Calculations on RbK2I3 (P-3m1, no. 164) with WC (remark: doubtful: it includes the strain energy of another functional's geometry) yield a formation energy of -1.77 eV/atom. Calculations on SrMg2Au4Al (R-3m, no. 166) with HSE06 yield a calculated Eg of 0.00 eV. With HSE06, we obtain for the BiTeS (001) surface (C2/m, no. 12) (16.9 Å thick layer) an ionisation energy of 4.73 eV. With HSE06, we obtain for the Mo4C3 (11-20) surface (R3m, no. 160) (4.5 Å thick layer) (remark: doubtful: it includes the strain energy of another functional's geometry) a surface energy per unit area of 2.71 J/m2. With PBEsol, we obtain for Fe substituting for Al in Nb2AlC MAX phase (P63/mmc) (12.5% Fe) (remark: doubtful) a total magnetic moment per cell of 2.841 μB. With AM05, we obtain for a lead-on-gallium substitution (next to 3 Pd, 2 Pt and 6 Ti) in Ti2PtPdGa2 (P-6m2, no. 187) (site fraction 1/12) a DOS within ~0.4 eV of EF of 0.716 states/eV per atom. With PBEsol, we obtain for perovskite gadolinium chromite (remark: not the ground state) a volume of 11.0 Å³/atom. In experiments on it, the volume is 11.13 Å³/atom (diffraction). With optB88-vdW, we obtain for the ordered In0.25Al0.75As0.5Sb0.5 (11-20) surface (P3m1, no. 156) (10.6 Å thick layer) an electron affinity (EA) of 4.04 eV. Calculations on the Mg5Rh4Ga2 (001) surface (P-1, no. 2) (14.9 Å thick layer) with PET-OMat-S (machine-learned potential) yield a surface energy per unit area of 1.46 J/m2. Calculations on Pt3TaTeSe7 (Pm, no. 6) with rVV10 yield a volume of 23.5 Å³/atom. Calculations on a neutral Cs vacancy (site 1 of 2) in Cs2GeSe4 (P-1) (28-atom cell, from the pure elements) with PET-OMAD-S+D3(BJ) (machine-learned potential) yield a formation energy E_f of 3.64 eV. Calculations on Y2Ir3PtSi4 (C222) with r2SCAN yield an a-axis length of 5.772 Å, a lattice parameter b of 5.790 Å and a c-axis lattice parameter of 9.981 Å. With r2SCAN+D3(BJ)-ATM, we obtain for a neutral In vacancy in Mg7In (Fm-3m) (64-atom cell, Mg-rich) (remark: doubtful) a formation energy E_f of 1.05 eV. With PBEsol, we obtain for a technetium-on-manganese substitution in RbMnO4 (rubidium permanganate) (Pnma, no. 62) (site fraction 1/4) a calculated largest eigenvalue gap in the neighborhood of the Fermi level of 2.189 eV and a calculated HOMO-LUMO energy gap ΔEHL of 2.189 eV. Calculations on the (100) surface of TiNb2B2 (P4/mbm) (12.2 Å film) with r2SCAN yield an E_vac − EF of 3.63 eV. With HSE06, we obtain for the bcc vanadium (11-20) surface (10.7 Å thick layer) a DOS within ~0.2 eV of EF of 1.069 states/eV per atom. With SCAN, we obtain for a carbon-on-nitrogen substitution (site 1 of 8) in ordered Sc0.5In0.25Al0.25N (Pmm2, no. 25) (6.25% C doping) (remark: doubtful: the moment doesn't fit the electron count, so bands are partly filled on this k-mesh) a total magnetic moment per cell of 0.890 μB and a largest atomic spin magnetic moment of 0.256 μB. With HSE06, we obtain for WTe3O12 (R-3) (remark: doubtful: it includes the strain energy of another functional's geometry) an energy relative to the composition-weighted average of TeO3 and WO3 in their R-3c forms of 1.431 meV/atom. With mBEEF, we obtain for a gold-on-cobalt substitution in CaCoSi (P4/nmm, no. 129) (site fraction 1/8) a DOS within ~0.4 eV of EF of 0.514 states/eV per atom. With rev-vdW-DF2, we obtain for the pyrite-type GeN2 (001) surface (9.4 Å thick layer) a surface energy per unit area of 1.95 J/m2. With PBEsol, we obtain for NaAgPbSe2 (P2/c) an electron effective mass m* of 0.27 m₀. Calculations on V3C2 (R-3c, no. 167) with PBEsol yield a bulk modulus B of 278 GPa. Calculations on the Ca3Zn4 (010) surface (Immm, no. 71) (6.6 Å thick layer) with r2SCAN yield a surface energy per unit area of 0.86 J/m2. Calculations on the (001) surface of Ag3Te2 (P-421m) (10.2 Å film) with r2SCAN yield a surface energy per unit area of 0.26 J/m2. With HISS, we obtain for a platinum-on-gallium substitution in rocksalt gallium telluride (Fm-3m, no. 225) (site fraction 1/27) (remark: doubtful) a DOS within ~0.4 eV of EF of 0.345 states/eV per atom. Calculations on ordered Ta0.5Nb1.5CN (P-6m2, no. 187) with HSEsol+SOC yield a DOS within ~0.4 eV of EF of 0.317 states/eV per atom. With HISS, we obtain for a polonium-on-tellurium substitution in a sheet of Ti2TeSe6 (site fraction 1/5) an electron affinity (EA) of 4.90 eV. With r2SCAN, we obtain for the (010) surface of Ca3YZr2N6 (C2/m) (10.0 Å film) a nearest-neighbor distance averaged over all atoms of 2.205 Å, a film thickness measured between the outermost atomic centers of 8.601 Å and a minimum distance between any two atoms of 2.061 Å. Calculations on a neutral cobalt-on-aluminum antisite defect (site 1 of 3) in TiCo6Al5 (Cmmm, no. 65) (36-atom cell, chemical potentials of the pure elements) with HSE06 (remark: doubtful: it includes the strain energy of another functional's geometry) yield a formation energy E_f of -2.35 eV. With HSE06, we obtain for the (110) surface of K2VBr6 (C2/m) (11.7 Å film) a largest atomic spin magnetic moment of 1.065 μB. Calculations on the Mg2La2Sb2N (100) surface (I4/mmm, no. 139) (9.1 Å thick layer) with HSE06 yield a calculated minimum direct band gap of 0.322 eV. Calculations on Al substituting for Ni (site 5 of 5) in CoNi5 (Amm2) (1 in 30) with PBEsol yield a DOS within ~0.4 eV of EF of 1.357 states/eV per atom, a spin polarisation near the Fermi level of -67.92 % and a largest atomic spin magnetic moment of 1.787 μB.